{"compound": "CuAu-ordered InGaSb2", "space_group": "P-4m2", "method": "PBEsol", "remark": "doubtful", "isotropic shear modulus μ (Hill approximation) [GPa]": 22.55, "E_Hill [GPa]": 58.27, "elastic tensor component C11 [GPa]": 76.71, "elastic tensor component C12 [GPa]": 27.31, "elastic tensor component C13 [GPa]": 35.38, "elastic tensor component C33 [GPa]": 70.28}
{"compound": "Sr2TiRuO6", "space_group": "P4/mmm", "system": "+2.4% biaxial strain in the (100) plane", "method": "PBEsol", "magnetic moment [μB per atom]": 0.02}
{"compound": "MnFe2Pt4Ni5", "space_group": "P4mm", "method": "PBEsol", "magnetic moment [μB per atom]": 1.17}
{"compound": "In2GaAlSb4", "space_group": "Fmm2", "system": "-0.75% biaxial strain in the (001) plane", "method": "PBE", "distance from Al to its farthest first-shell neighbor [Å]": 2.719, "lattice strain perpendicular to the (001) planes [%]": 0.828}
{"compound": "ZnMn", "space_group": "Pm-3m, cubic", "method": "PBEsol", "average DOS within approximately ±0.2 eV of the Fermi level [states/eV per atom]": 0.501, "mean carrier speed at the Fermi energy [10⁵ m/s]": 3.121, "DOS spin polarization near E_F [%]": -55.79, "elastic tensor component C12 [GPa]": 134.8, "elastic tensor component C44 [GPa]": 125.0, "largest local magnetic moment (spin contribution) [Bohr magnetons]": 2.717, "observed": "Mn0.50Zn0.50 (alloy, β1, CsCl type, Pm-3m): ordered moment 3.4 μB (for Mn, canted, total Mn moment, neutron diffraction)"}
{"compound": "In3Co4Au", "space_group": "P-6m2, hexagonal", "system": "at a pressure of 7.5 GPa", "method": "PBE", "magnetic moment [μB per atom]": 0.82}
{"compound": "W2TaZrSi8", "space_group": "C222, orthorhombic", "system": "uniaxially strained by -3% along [100]", "method": "PBEsol", "calculated band gap [eV]": 0.00}
{"compound": "Ta2O5", "space_group": "Cmmm, orthorhombic", "system": "Cmmm symmetry prior to relaxation", "method": "LDA", "volume per atom [Å³/atom]": 13.6, "observed": "Ta2O5 (Pmmm): volume 12.73 Å³/atom (diffraction)"}
{"compound": "ordered CdS0.5Se0.5", "space_group": "Pmn2_1, orthorhombic", "method": "WC", "calculated minimum vertical band gap [eV]": 0.507}
{"compound": "Ni3IrSi8", "space_group": "Cmmm, orthorhombic", "method": "MACE-MPA-0 (machine-learned potential)", "isotropic shear modulus μ (Hill approximation) [GPa]": 42.04, "E_Hill [GPa]": 116.2, "Poisson's ratio (Voigt–Reuss–Hill average)": 0.381, "polycrystalline P-wave velocity [km/s]": 6.114, "transverse elastic wave velocity in the polycrystal [km/s]": 2.678, "Debye temperature (elastic) [K]": 373.6}
{"compound": "Al2GaN3", "space_group": "Cm, monoclinic", "system": "ordered Cm structure with 44% unlike-atom pairs", "method": "MS2", "calculated minimum vertical band gap [eV]": 3.576, "observed": "Al2GaN3 (alloy, P63mc): band gap 4.87 eV (film, optical transmittance and reflectance)"}
{"compound": "ordered InP0.6Sb0.4", "space_group": "Cm, monoclinic", "method": "MACE-MPA-0 (machine-learned potential)", "lowest optical-branch frequency at the BZ center (negative for an imaginary mode) [1/cm]": 43.86}